Co3Ga3Ge (R-3m) | r2SCAN meta-GGA | abs(C_Q) for Ga: 38.2 MHz | highest pure quadrupole resonance frequency of gallium: 19.5 MHz | EFG tensor eigenvalue V_zz for Ge: 9.73 ×10²¹ V/m² | EFG asymmetry parameter η at the Ge site: 0.00 | abs(C_Q) for Ge: 46.1 MHz | highest pure quadrupole resonance frequency of germanium: 7.68 MHz
Y3Pd3Ga2 (Cmcm) | r2SCAN meta-GGA | electronic DOS at the Fermi energy: 0.73 per eV per atom
Mn2UNpO8 (Cmmm) | r2SCAN+U | electron effective mass m*: 3.00 m0
Sc3RhAg (Cmcm) | r2SCAN meta-GGA | bare plasma frequency ω_pl: 3.44 eV | r.m.s. Fermi speed: 3.85 ×10⁵ m/s | ρλ: 16.8 ×10⁻¹⁶ Ω m² | minimum plasma frequency: 2.52 eV | maximum plasma frequency: 3.84 eV | figure of merit ρλ along the optimal transport axis: 13.8 ×10⁻¹⁶ Ω m²
K2CaUS4 (P2/m) | r2SCAN+rVV10 | valence-band effective DOS at 300 K: 1.3e+20 cm^-3 | E(VB) − E(VB−1) in the spin channel of the valence-band maximum: 0.39 eV | absolute energy difference between the majority- and minority-spin VBMs: 1.66 eV
PuPb3 (Pm-3m) | r2SCAN meta-GGA | 6d-projected local density of states at the Fermi level per eV per plutonium atom: 0.39 | 5f-projected local density of states at the Fermi level per eV per plutonium atom: 3.02 | 6s-projected local density of states at the Fermi level per eV per lead atom: 0.043 | 6p-projected local density of states at the Fermi level per eV per lead atom: 0.37
molybdenite (molybdenum(IV) sulfide) (P63/mmc) | r2SCAN+rVV10 | computed logarithmic volume derivative of the minimum direct bandgap: -0.43 eV | hydrostatic bulk modulus: 34.9 GPa; vs experimental value: bulk modulus = 53.4 GPa (powder, energy-dispersive synchrotron XRD in a diamond anvil cell)
C6H4N2Se (P21/c) | r2SCAN+rVV10 | average Bader charge of C: 0.27 e | average Bader charge of H: 0.09 e | average Bader charge of N: -1.30 e | average Bader charge of Se: 0.59 e